rock-salt scandium phosphide (No. 225); DFT-PBE; volume 18.7 A^3/atom; vs measured: volume 18.74 Å³/atom (diffraction)
HfSiC2 (P63mc); DFT-PBE; volume 13.3 A^3/atom